Compound  Symmetry  Case  Method  Result  experiment
CoPt2Ni3  Cm, #8  (100)-plane biaxial strain: +0.8%  PBEsol  net spin moment 0.7 μ_B/atom  -
NiAs2O6  P-31m, #162  biaxially strained by +2% in the (0001) plane, cell otherwise fixed  PBE  maximum spin magnetic moment on a single atom 1.654 μ_B; strain-induced change in total energy 11.10 meV atom⁻¹; average in-plane stress (σxx + σyy)/2 (tensile > 0) 8.857 GPa  unstrained NiAs2O6 (P-31m): ordered moment = 2.11 μB (for Ni, neutron powder diffraction)